First-principles data

Task: estimate the r2SCAN result for monoclinic Ca$_{2}$InN$_{2}$ (C2/m).
Answer: free-carrier plasma frequency 0.30 eV, √⟨v_F²⟩ 1.17 ×10⁵ m/s, product of resistivity and mean free path 674 ×10⁻¹⁶ Ω m², minimum plasma frequency 0.18 eV, max. plasma freq. 0.37 eV and ρλ product along the best axis 500 ×10⁻¹⁶ Ω m²

Q: What does r²SCAN with HSE06 band edges give for vanadium substituting for Zr in monoclinic Zr$_{5}$Ti$_{7}$O$_{24}$ (Pc) (2a (0, 0.08, 0)) (remark: further charges may be stable; Its formation energy is below zero at every Fermi level, so either the crystal takes up this defect in bulk, or a competing phase that would limit it isn't listed)?
A: The trap level E$_{t}$ − E$_{v}$ (1+/0) is 2.88 eV, the trap depth E$_{c}$ − E$_{t}$ (1+/0) is 1.96 eV, the trap level E$_{t}$ − E$_{v}$ (0/1−) is 3.44 eV, the trap depth E$_{c}$ − E$_{t}$ (0/1−) is 1.40 eV, the trap level E$_{t}$ − E$_{v}$ (1−/2−) is 4.23 eV and the trap depth E$_{c}$ − E$_{t}$ (1−/2−) is 0.61 eV.

Q: What does r²SCAN+rVV10 with HSE06 band edges give for a film of rhombohedral GeSb$_{2}$Te$_{4}$ (0001) on hexagonal WS$_{2}$ (0001) (remark: this method missed its lab check)?
A: The conduction band offset ΔE$_{c}$ (positive if lower in WS$_{2}$) is -0.52 eV.

Q: What does r2SCAN give for MnAg2Au (I4/mmm)?
A: The V$_{zz}$ at the Au nucleus is -7.05 ×10²¹ V/m², the EFG asymmetry parameter η at the Au site is 0.58, the Au quadrupolar coupling constant C$_{Q}$ (absolute value) is 93.2 MHz and the highest Au NQR frequency is 49.2 MHz.

Q: What does r2SCAN give for tetragonal LaCeCd$_{2}$As$_{2}$O$_{2}$ (P4mm)?
A: The V$_{zz}$ at the La nucleus is 12.3 ×10²¹ V/m², the EFG asymmetry parameter η at the La site is 0.06, the La quadrupolar coupling constant C$_{Q}$ (absolute value) is 61.1 MHz, the highest La NQR frequency is 13.1 MHz, the V$_{zz}$ at the Cd nucleus is -2.28 ×10²¹ V/m² and the EFG asymmetry parameter η at the Cd site is 0.36.

Q: What does r2SCAN give for monoclinic K$_{2}$IrOs$_{3}$O$_{12}$ (C2)?
A: The V$_{zz}$ at the Ir nucleus is -14.1 ×10²¹ V/m² and the EFG asymmetry parameter η at the Ir site is 0.09.

Q: What does r²SCAN+rVV10 with HSE06 band edges give for a film of cubic Si (100) on orthorhombic Bi$_{2}$GeO$_{5}$ (100) (remark: this method missed its lab check)?
A: The conduction band offset ΔE$_{c}$ (positive if lower in Bi$_{2}$GeO$_{5}$) is -0.11 eV.

Q: What does r2SCAN give for Fe3Si on ZnO(000-1)?
A: The interface energy is 1.08 J/m².

Q: What does r²SCAN with HSE06 band edges give for P substituting for Si in tetragonal MnAlSi (I4mm) (defect formation energy minimized over growth conditions) (remark: further charges may be stable)?
A: The defect formation energy at the valence band maximum (q = +1) is 0.09 eV.

Task: estimate the r2SCAN result for triclinic RbHg(HF$_{2}$)F$_{4}$ (P$\bar{1}$).
Answer: V$_{zz}$ at the Hg nucleus -13.3 ×10²¹ V/m² and EFG asymmetry parameter η at the Hg site 0.27

Experiment gives PbVO3Cl (Pnma) a band gap of 2.25 eV (powder, diffuse reflectance).
Task: estimate the G₀W₀@PBE result for orthorhombic PbVO$_{3}$Cl (Pnma) (r2SCAN+rVV10 optimized structure).
Answer: computed band gap 3.54 eV

Q: What does HSE06 + SOC give for monoclinic Ba$_{6}$Te$_{5}$Se (C2/m)?
A: The intrinsic electron or hole concentration at 900 K is 2.3e+14 cm⁻³.

Q: What does r2SCAN give for Ca2PdZn4Ga3 (P-4m2)?
A: The elastic stiffness constant C$_{44}$ is 11.9 GPa.

Task: estimate the r2SCAN result for a neutral Zr vacancy in MoSi2-type Zr$_{2}$Pd (Zr-rich growth conditions) (remark: ends as Pd on Zr's site, 3.7 Å from a vacancy of Pd).
Answer: formation energy E$_{f}$ 2.49 eV

Task: estimate the r2SCAN result for Cu2Si (P-62m).
Answer: minimum unscreened ħω_p over polarizations 4.90 eV and lowest bulk plasmon energy 17.81 eV

Task: estimate the r2SCAN result for tetragonal LiSiBO$_{4}$ (I$\bar{4}$).
Answer: refractive index n$_{⊥}$ for polarisation normal to c 1.614 and refractive index n$_{c}$ (E ∥ c) 1.625